r2SCAN+rVV10 gives rhombohedral ordered Ga₀.₂Al₀.₈N [R3m] a ΔHf of -1.47 eV per atom. r²SCAN gives the (202̄1) surface of niobium gallium carbide MAX phase [P6₃/mmc] a surface energy of 2.16 J m⁻². HSE gives orthorhombic SrPtO₃ [Pbca] a computed Eg of 3.65 eV. r²SCAN predicts that tetragonal NiZnAs [P4/nmm] has a total magnetic moment per atom of 0.00 μB/atom. r²SCAN predicts that SrIrTlH6 [F-43m] has a ΔHf of -0.41 eV per atom. HSEsol predicts that 3R-copper scandium oxide has a computed smallest valence-to-conduction band separation at the same k-point of 3.61 eV, a mass density of 4.68 g cm⁻³ and a decomposition energy (negative if stable) of -7 meV per atom. In experiments on it, the optical gap is 3.88 eV (3-layer polytype, powder, UV-vis absorption spectra). r2SCAN+rVV10 predicts that wurtzite AlP [P63mc] has a mass density of 2.35 g cm⁻³, a decomposition energy (negative if stable) of -556 meV per atom and a cohesion energy of 4.37 eV per atom. As measured, AlP (F-43m) has a cohesive energy of 4.26 eV per atom. As measured, AlP (cubic, F-43m) has a density of 2.4 g/cm³ (300 K). r²SCAN predicts that monoclinic BaPbO₂ [P2₁/c] has a mass density of 7.04 g cm⁻³, a decomposition energy (negative if stable) of -43 meV per atom and a cohesion energy of 4.71 eV per atom. r²SCAN predicts that monoclinic Sc₅Se₆S₂ [P2₁] has an average volume per atom of 24.2 Å³ per atom. G0W0@r2SCAN gives cubic BaF2 [Fm-3m] an offset of the lowest direct bandgap above the fundamental bandgap in one-shot GW before excitonic corrections of 0.11 eV. HSE predicts that triclinic TcSi₂₄O₄₇ [P1] has a computed Eg of 2.41 eV. r²SCAN gives orthorhombic Ni₃₄Zn₁₂N₁₁ [Cmmm] a total magnetic moment per atom of 0.00 μB/atom.